First-principles data

C4H12F4O2Se2Sn2 (P-1)
functional: PBEsol+D3(BJ)
calculated bandgap energy: 3.57 eV

ordered NaMg0.5Cd0.5F3 (R3)
functional: GW (G₀W₀@PBEsol)
calculated bandgap energy: 8.00 eV

Nb2Re2S5Te3 (P3m1), -2% biaxial strain in the (0001) plane
functional: HSE06+D3(BJ)
calculated bandgap energy: 0.00 eV

InGa4AlSb6 (Pmm2)
functional: HSE06 hybrid DFT
calculated bandgap energy: 0.85 eV

KNbN2 (Fd-3m)
functional: DD-r²SCANH
calculated bandgap energy: 2.77 eV

Ba2SnTe3 (C2/c), +0.75% biaxial strain in the (001) plane
functional: HSE06 hybrid DFT
calculated bandgap energy: 2.29 eV

ordered Hf0.25Zr0.75Sb0.5P0.5 (P3m1), -1.5% biaxial strain parallel to (10-10), zero out-of-plane strain
functional: r²SCAN+SOC
calculated bandgap energy: 0.00 eV

Sn5STe4 (R3m), +1% biaxial strain in the (11-20) plane
functional: DFT (PBEsol)
calculated bandgap energy: 0.00 eV

H-type La2Si2O7, +0.8% [010] uniaxial strain
functional: DD-RSH-CAM
calculated bandgap energy: 8.57 eV

AlN, [11-20]–[1-100] shear strain: +3.38%
functional: r2SCAN meta-GGA
calculated bandgap energy: 4.87 eV
measured: unstrained AlN (2H wurtzite, P63mc): band gap 6.3 eV (direct)

PtCu3Al (Imm2)
functional: TM
calculated bandgap energy: 0.00 eV

ordered MoReS2.5Te0.5Se (Pm), +0.5% [100] uniaxial strain
functional: rVV10
calculated bandgap energy: 0.00 eV

In5P2Bi2Sb (C2), +1.5% biaxial strain in the (001) plane
functional: HSE06 hybrid DFT
calculated bandgap energy: 0.00 eV

ordered NaSi0.75Ge0.25 (Pmm2), (010) in-plane biaxial strain of +1%
functional: HSE06 hybrid DFT
calculated bandgap energy: 0.00 eV

PtSbSe (Pmn21)
functional: r2SCAN meta-GGA
calculated bandgap energy: 0.00 eV

Hf4C2AsS (P-6m2)
functional: r2SCAN meta-GGA
calculated bandgap energy: 0.00 eV

CsPbBr3 (P4/mbm)
functional: WC
calculated bandgap energy: 1.77 eV

MgCu2TiTe4 (I-42m)
functional: r2SCAN meta-GGA
calculated bandgap energy: 0.69 eV

BN (Fmm2), [100]–[010] shear strain: +3%
functional: HSE06 hybrid DFT
calculated bandgap energy: 4.61 eV
measured: unstrained BN (hexagonal, P63/mmc): band gap 6.0 eV

Al4B3N3As4 (R3m)
functional: r2SCAN meta-GGA
calculated bandgap energy: 0.00 eV

Fe2Pt7 (P-31m)
functional: PBEsol+DMFT
calculated bandgap energy: 0.00 eV

BaGe2 (P6/mmm)
functional: PBEsol+SOC
calculated bandgap energy: 0.00 eV
measured: BaGe2 (orthorhombic, Pnma): band gap 1.0 eV

TaW2SiMo2 (I4/mmm)
functional: HSEsol
calculated bandgap energy: 0.00 eV

LiBi4Ta3O14 (C2/c)
functional: HSE06 hybrid DFT
calculated bandgap energy: 4.45 eV
measured: band gap 3.5 eV (UV-visible spectra)